According to DFT-HSE06, Li3TaO4 (No. 217) has a density of 5.937 g/cm³, a mean distance to the nearest neighbour of 1.965 Å, a lattice constant a of 8.409 Å and a mean distance from the Ta site to its 3 nearest neighbours of 1.876 Å.
At the DFT-PBEsol level, In4AlP4Sb (No. 44) (remark: doubtful: the gap is so narrow that the bands may be inverted) shows a hole mass (harmonic mean over directions) of 0.104 m_e.
At the MACE-MPA-0 (machine-learned potential) level, BaMgSi (P63/mmc) shows a formation energy of -0.29 eV per atom.
At the HSE06+D3(BJ) level, CdGeO3 (R-3c) (at 5 GPa) shows a theoretical band gap of 3.09 eV.
According to DFT-HSE06, W2Sn2S5Se3 (No. 156) has a density of states within about 0.4 eV of the Fermi level of 0.176 states/eV per atom.
According to DFT-HSE06, PuRh3 (No. 221) ((111) plane strained biaxially by +2.4%) (remark: doubtful: the cells may be in different spin or electronic states, so their differences needn't come from the stated change) has a density of states within about 0.2 eV of the Fermi level of 0.844 states/eV per atom, a mean Fermi velocity of 3.905 10⁵ m/s, an energy relative to the unstrained cell of -56.39 meV/atom and a mean in-plane stress, positive in tension of 8.812 GPa.
According to PET-OMAD-S (machine-learned potential), SrAuPb2Ge (I4mm) has a volume of 27.1 Å³ per atom.
In experiments on Au3Cu (Pm-3m), the volume is 15.76 Å³/atom (diffraction). According to EAM (force field), Au3Cu (No. 194) has a volume of 15.3 Å³ per atom.
According to DFT-PBEsol, Ag4CuIn3 (No. 156) ((11-20) plane strained biaxially by -0.8%) has a volume of 18.2 Å³ per atom.
In the lab, ZrN (Fm-3m) shows a volume of 11.99 Å³/atom (diffraction). At the MS2 level, rock-salt ZrN shows a volume of 12.0 Å³ per atom.
In the lab, unstrained Cu2GeS3 (Cc) shows a band gap of 1.65 eV (powder, 295 K, quantum-efficiency edge). At the DFT-HSE06 level, Cu2GeS3 (No. 44) (+4.5% biaxial (100) strain at constant perpendicular cell length) (remark: doubtful) shows a theoretical smallest direct gap of 0.574 eV.
According to DFT-PBEsol, Ba3La6CoRu2 (No. 162) has a volume of 35.5 Å³ per atom.
At the DFT-HSE06 level, Al3Sc2In2N7 (No. 139) shows a theoretical band gap of 1.70 eV.
According to MACE-MPA-0 (machine-learned potential), RhCoAl2 (No. 225) has a lowest optical phonon at the zone centre (negative if imaginary) of 207.4 cm⁻¹.
According to SevenNet-0 (machine-learned potential), TlUF6 (R-3) has a bulk modulus of 14 GPa.
According to MACE-MPA-0 (machine-learned potential), La2CrIr3P4 (No. 115) has an elastic constant C44 of 60.98 GPa, a Poisson's ratio (Hill average) of 0.306, a longitudinal speed of sound in a polycrystal of 4.609 km/s, a transverse speed of sound in a polycrystal of 2.437 km/s and an elastic Debye temperature of 313.7 K.
According to PBEsol+SOC, CuRuFeAl (No. 216) has a net magnetic moment of 0.70 μB per atom.
According to DFT-PBEsol, Cd6SnSiNF (No. 216) (at the lattice parameters of Ca6SnSiNF) (remark: doubtful) has a density of states within about 0.2 eV of the Fermi level of 0.384 states/eV per atom.
At the mTASK level, GaB2As2Sb (No. 44) ((100) plane strained biaxially by -0.5%) shows a density of states within about 0.2 eV of the Fermi level of 0.026 states/eV per atom.
According to Stillinger-Weber (force field), Cd5Zn2STe6 (No. 8) has a volume of 30.9 Å³ per atom.
According to MACE-MPA-0 (machine-learned potential), NbMoTi6 (No. 123) has a formation energy of 0.06 eV per atom.
At the r2SCAN+D3(BJ) level, thiourea (CH4N2S) phase VI (at a pressure of 3 GPa) shows a mean electron effective mass of 1.65 electron masses.
At the SOGGA11 level, Pt3PbSb2 (Cmcm) shows a volume of 21.1 Å³ per atom.
At the DFT-r2SCAN level, KBiSeTe (R3m) shows a theoretical smallest direct gap of 1.690 eV.